Calculated properties

compound, space group, system, theory, remark, magnetic moment [μB/atom], measured
AuCa2Co3, "R-3m, no. 166", under biaxial strain of -2% in the (10-10) plane, r2SCAN+rVV10, -, 0.65, -
BaNiO2S2Sr2, "P1, no. 1", -, r²SCAN, -, 0.25, -
FeTa5, "P4/mmm, no. 123", under biaxial strain of -1.2% in the (100) plane, HSE06, -, 0.09, -
Heusler Ru2MnGa, Fm-3m, -, rMS-RPBEl, not the ground state, 0.54, -
Au2Ti, "I4/mmm, no. 139", "uniaxially strained by +2.4% along [100], zero transverse strain", r²SCAN, -, 0.18, -
copper metasilicate, "Pmma, no. 51", under uniaxial strain of +1.5% in the [010] direction, LC-ωPBE, not the ground state, 0.20, -
In3LiMn4Sn4, "I4mm, no. 107", -, rev-vdW-DF2, -, 1.09, -
CsCl-type CoSc, -, -, LDA, -, 0.00, -
CaNi4S2O6, P-3m1, -, r²SCAN, -, 0.15, -
Cu2MgTe4V, "I-42m, no. 121", -, optB88-vdW, -, 0.12, -
AuMg2Ni, "Fm-3m, no. 225", in the Mg2NiCu lattice, vdW-DF2, -, 0.00, -
AuCMnSc2, "P4/mmm, no. 123", -, GGA-PBEsol, "not the ground state; doubtful: the cells may be in different spin or electronic states, so their differences needn't come from the stated change", 0.31, -
ZrVP, P-62m, -, r²SCAN, -, 0.45, -
AlMoRh2, "I4/mmm, no. 139", -, WC, -, 0.00, -
spinel MgO4V2, -, under biaxial strain of +1% in the (001) plane, r2SCAN+D3(BJ)-ATM, not the ground state, 0.57, -
FeRuIr6, Cmmm, -, HISS, not the ground state, 0.64, -
L10 FeNi, -, under biaxial strain of +1% in the (110) plane, GGA-PBEsol, -, 1.60, "unstrained FeNi (alloy, Fm-3m): saturation moment per atom 1.64 μB (magnetic induction)"
Ba2CoO3, "Immm, no. 71", -, GGA-PBEsol, -, 0.26, -
L12 TiCo3, Pm-3m, "+1.5% biaxial strain in the (001) plane, other dimensions held", r²SCAN, doubtful, 0.70, -
FeNbW, "Imma, no. 74", -, HSE06, -, 0.78, -
Cr3N, "P-6m2, no. 187", -, PBEsol+SOC, -, 0.11, -
Co4Fe, "R-3m, no. 166", -, PBEsol+SOC, -, 1.80, Fe0.2Co0.8 (alloy): saturation moment per atom 1.95 μB
Cr5Se6Ti, "P-31m, no. 162", -, HSE06, doubtful, 1.44, -
ordered CsVBr2.5Cl0.5, "Amm2, no. 38", -, BLYP+U, not the ground state, 0.60, -